Calculated properties

1. SrSbAsO6 [P312, trigonal], under +1.5% shear between [1-100] and [0001]: DD-RSH-CAM strong-absorption edge at α = 10 × 10⁴ cm⁻¹ 7.564 eV, reflectivity at 589 nm 6.651 %, n(589 nm) 1.695, optical extinction coefficient at a wavelength of 589 nm 0.000, n(193 nm) 1.883, optical extinction coefficient at a wavelength of 193 nm 0.000
2. C10H10O4S2 [P-1, triclinic], pressurized to 8 GPa: DD-r2SCANH calculated electronic band gap 4.43 eV
3. scheelite-type PbWO4 [I41/a], +0.5% uniaxial strain along [001]: SevenNet-l3i5 (machine-learned potential) mean atomic volume 15.8 A^3/atom; vs experiment: unstrained PbWO4 (I41/a): volume 14.91 Å³/atom (1 K, diffraction)
4. C10H18Br2N4S2Sn [P-1, triclinic]: r2SCAN+D3(BJ)-ATM mean atomic volume 11.3 A^3/atom; vs experiment: volume 11.75 Å³/atom (293 K, diffraction)
5. AuInSTe [R3m]: DFT (PBEsol) mean atomic volume 28.6 A^3/atom
6. TiNb3CN3 [P3m1, trigonal], under uniaxial strain of -3.6% in the [11-20] direction: PET-MAD-S 1.6 (machine-learned potential) ΔE vs. the undeformed cell 11.35 meV per atom, longitudinal stress in uniaxial tension (+) or compression (−) -9.543 GPa
7. As2InSe4Cl [C2/m, monoclinic]: DFT (PBEsol) bulk modulus B 35 GPa
8. Cu2CdHfSe4 [I-42m, tetragonal], under uniaxial strain of +0.5% in the [001] direction: GLLB-SC calculated electronic band gap 2.25 eV
9. BaYSe2H [P4/mmm, tetragonal]: DFT (PBEsol) Debye characteristic temperature from elastic data 277.7 K
10. C8H28F6N2O4V2 [P-1]: DFT (LDA) magnetic moment 0.04 Bohr magnetons per atom
11. Al5As3Se3 [Pmm2], at 0.5 GPa: DFT (PBEsol) mean atomic volume 23.7 A^3/atom
12. Ga3AlN2As2 [Pm, monoclinic]: DFT (PBEsol) reflectivity at 589 nm 32.37 %, n(589 nm) 3.570, optical extinction coefficient at a wavelength of 589 nm 0.480, n(193 nm) 1.691, optical extinction coefficient at a wavelength of 193 nm 2.520
13. NaBe4As3 [P4/mmm, tetragonal]: hybrid DFT (HSE06) ΔH_f -0.30 eV/atom
14. RuNi2Cu3 [Pm, monoclinic]: optPBE-vdW (remark: doubtful: it includes the strain energy of another functional's geometry) ΔH_f 0.11 eV/atom
15. C7H7ClO4 [P-1]: TASK calculated minimum direct energy gap 3.507 eV
16. ordered Sn0.5Si6.5Pb [P-42m, tetragonal], under biaxial strain of +2.4% in the (001) plane: GFN1-xTB (tight binding) ΔE vs. the undeformed cell 8.379 meV per atom, mean in-plane stress (negative in compression) 2.213 GPa